PBEsol run on HfSn3S8 (space group No. 166) finished: volume = 23.0 Å³ per atom
PBEsol run on Ga4N2PAs (space group No. 6) finished: volume = 16.1 Å³ per atom
rev-vdW-DF2 run on PdBrCl (space group P2/c), 2 + 2 superlattice finished: volume = 25.5 Å³ per atom
GFN1-xTB (tight binding) run on Al2Ga2P3As (space group No. 6), 2 + 2 superlattice finished: volume = 22.0 Å³ per atom
r2SCAN run on La2Br3Cl3 (space group No. 147), 2 + 2 superlattice finished: volume = 29.3 Å³ per atom
MACE-MPA-0 (machine-learned potential) run on Co4NiCu3 (space group No. 3) finished: volume = 11.3 Å³ per atom
PBE run on CeCu2SiGe (space group No. 107) finished: volume = 17.0 Å³ per atom
PBEsol run on tungsten trioxide (WO3) (space group No. 167) finished: volume = 13.4 Å³ per atom; vs measured: WO3 (P21/c): volume = 13.22 Å³/atom (diffraction)
r2SCAN run on cadmium diarsenide (CdAs2) (space group No. 98) finished: volume = 25.5 Å³ per atom
PBEsol run on CsSnIClBr (space group No. 25), 2 + 2 superlattice finished: volume = 40.1 Å³ per atom
PBE run on Pb3CdSe4 (space group No. 166) finished: volume = 28.7 Å³ per atom
EAM (force field) run on dhcp aluminum finished: volume = 16.9 Å³ per atom; vs measured: Al (Fm-3m): volume = 16.41 Å³/atom (diffraction)
PET-OMat-S (machine-learned potential) run on InGaSb2 (space group P3m1), 1 + 1 superlattice finished: volume = 33.4 Å³ per atom
PBE run on InGaAl2N4 (space group Pm), 1 + 1 superlattice finished: volume = 12.2 Å³ per atom
EAM (force field) run on CoNi2Cu (space group No. 156) finished: volume = 11.3 Å³ per atom
r2SCAN run on ZnCdS2 (space group No. 59), 4 + 4 superlattice finished: volume = 18.3 Å³ per atom